Calculated properties

Crystal & Symmetry & Case & experiment & Functional & Remark & Result \\
\hline
orthorhombic LuTeI & Cmcm & - & - & r²SCAN+rVV10 & - & E$_f$ -1.52 eV per atom \\
cubic TlAlO$_2$ & Fd$\bar{3}$m & - & TlAlO2 (R-3m): volume 14.90 Å³/atom (diffraction) & DFT-HSE06 & - & cell volume per atom 16.1 Å^3/atom \\
orthorhombic KAuTe & Pmma & temperature: 600, doping: 20 & - & DFT-r2SCAN & - & PF(best axis)/PF(polycrystal) for hole doping 2.28 \\
orthorhombic CaSiO$_3$ & Cmcm & - & CaSiO3 (wollastonite, P-1): static permittivity 6 & DFT-r2SCAN & - & total (electronic + ionic) dielectric constant 8.7 \\
orthorhombic Bi$_2$TeO$_4$Br$_2$ & Imm2 & - & - & r²SCAN+rVV10 & - & net magnetization 0.00 μB per atom \\
Si(NH2)F3 & C2221 & - & - & r²SCAN+rVV10 & - & net magnetization 0.00 μB per atom \\
monoclinic Tl$_2$I$_4$O$_3$ & Cm & non-spin-polarized & - & r²SCAN+rVV10 & - & E$_f$ -0.46 eV per atom \\
trigonal CsYMo$_2$O$_8$ & P$\bar{3}$m1 & - & - & DFT-HSE06 & - & computed energy band gap 5.57 eV \\
KNa2Nb3O9 & P3c1 & - & - & r²SCAN+rVV10 & - & largest squared coupling factor of the longitudinal thickness mode 40.8 %; highest longitudinal piezoelectric charge constant 112.4 pC/N; maximum longitudinal piezoelectric stress coefficient 6.65 C/m²; largest transverse piezoelectric stress coefficient e$_{31}$,f of a film clamped in plane 8.95 C/m²; maximum longitudinal piezoelectric voltage coefficient 89.6 mV m/N; (e$_{31}$,f²/ε)_max 72.0 GPa \\
L12 PdAu3 & Pm-3m & - & - & DFT-r2SCAN & - & cell volume per atom 16.8 Å^3/atom \\
tetragonal CaN$_4$ & P4/mbm & - & - & DFT-r2SCAN & - & E$_f$ -0.34 eV per atom \\
KSrMoN3 & Cc & - & - & BEEF-vdW & - & net magnetization 0.00 μB per atom \\
orthorhombic Li$_2$MgHfO$_4$ & Imm2 & - & - & G0W0 from r²SCAN & - & lowest direct E$_g$^QP (G0W0 from r2SCAN) 6.54 eV; difference between the direct and fundamental band gaps (G0W0 from r2SCAN) 0.20 eV \\
orthorhombic MoRuGe & Pnma & - & - & DFT-r2SCAN & - & largest local moment 0.87 Bohr magnetons; saturation magnetization 0.00 T; magnitude of the spin polarisation of the Fermi-level density of states 0.0 %; energy gain of the FM state over the most stable alternative spin configuration -26 meV per magnetic atom \\
rhombohedral Cd$_3$Br$_2$F$_4$ & R$\bar{3}$m & - & - & r²SCAN+D4 & - & computed energy band gap 2.56 eV \\
monoclinic NiCr$_2$Se$_2$S$_2$ & C2/m & - & - & r²SCANh & - & r²SCANh bandgap E$_g$ 1.20 eV; ΔE$_g$ (smallest vertical gap minus band gap, r²SCANh) 0.48 eV \\
CsIn(CO3)2 & R-3 & - & - & DFT-HSE06 & - & net magnetization 0.00 μB per atom \\
B20 PtAl & - & - & formation enthalpy -47.95 kcal/mol (298 K) & DFT-r2SCAN & - & E$_f$ -1.11 eV per atom \\
orthorhombic PbS & Cmcm & - & PbS (Fm-3m): highest zone-centre phonon 65.04 cm⁻¹ (300 K, zone-centre TO phonon) & DFT-PBEsol & without LO-TO splitting & highest phonon wavenumber at q = 0 (without LO–TO splitting) 208 1/cm \\
tetragonal Cs$_2$BaF$_4$ & I4/mmm & - & - & r²SCAN+rVV10 & - & ρ 4.28 g/cm^3; energy above the convex hull of competing phases 97 meV atom⁻¹; cohesive energy 4.43 eV per atom \\
orthorhombic Li$_2$Si$_5$O$_{11}$ & Aem2 & - & - & DFT-r2SCAN & - & clamped-ion dielectric permittivity ε(∞) 2.35 \\
orthorhombic NbO$_2$Br & Pnma & - & - & r²SCAN+rVV10 & - & computed energy band gap 1.97 eV \\
tetragonal MnCuAl$_2$ & P4/mmm & - & - & DFT-r2SCAN & - & net magnetization 0.00 μB per atom \\
hexagonal Nb$_2$BAs & P6$_3$/mmc & - & - & DFT-PBEsol & - & electrical resistivity due to phonon scattering at 300 K along the least resistive direction 15.54 μΩ-cm; ρ$_{max}$/ρ$_{min}$ over crystal directions 2.56; ρ$_{ph}$(77 K) from Ziman's resistivity formula 2.42 μΩ-cm; temperature coefficient of resistivity (TCR) due to electron-phonon scattering at 300 K 0.43 % per K; electron momentum relaxation time at 300 K (Drude model) 17.1 fs; plasma frequency (PBEsol) 3.31 eV \\
orthorhombic MoAlSi & Fdd2 & - & - & DFT-PBEsol & - & ρ(300 K) 31.2 μΩ-cm \\
orthorhombic Zn(OH)F & Pmn2$_1$ & - & - & DFT-r2SCAN & - & maximum longitudinal piezoelectric stress coefficient 0.90 C/m²; highest longitudinal piezoelectric charge constant 8.0 pC/N; maximum longitudinal piezoelectric voltage coefficient 85.9 mV m/N; maximum shear piezoelectric coefficient 13.9 pC/N; hydrostatic piezoelectric coefficient d$_h$ 4.0 pC/N; largest squared coupling factor of the longitudinal thickness mode 5.6 % \\
tetragonal NaInSnTe$_4$ & I$\bar{4}$ & - & - & DFT-PBEsol & - & net magnetization 0.00 μB per atom \\
monoclinic Sn$_3$O$_4$ & C2/m & - & - & DFT-HSE06 & - & computed min. direct gap 2.57 eV \\
cubic PaPtIn & F$\bar{4}$3m & - & - & r²SCAN, of the electrons alone & - & n 6.503; double refraction 0.000 \\
trigonal Na$_{12}$Sn$_2$Te$_3$ & P$\bar{3}$m1 & - & - & DFT-r2SCAN & - & E$_f$ -0.66 eV per atom \\
chalcopyrite MgSiP$_2$ & - & - & - & r²SCAN+rVV10 & - & E$_f$ -0.52 eV per atom \\
CsZn2Sb2 & I4/mmm & - & - & DFT-PBEsol & - & electrical resistivity due to phonon scattering at 300 K along the least resistive direction 27.68 μΩ-cm; ρ$_{max}$/ρ$_{min}$ over crystal directions 58.31; ρ$_{ph}$(77 K) from Ziman's resistivity formula 9.57 μΩ-cm; temperature coefficient of resistivity (TCR) due to electron-phonon scattering at 300 K 0.339 % per K; electron momentum relaxation time at 300 K (Drude model) 7.8 fs; plasma frequency (PBEsol) 3.91 eV \\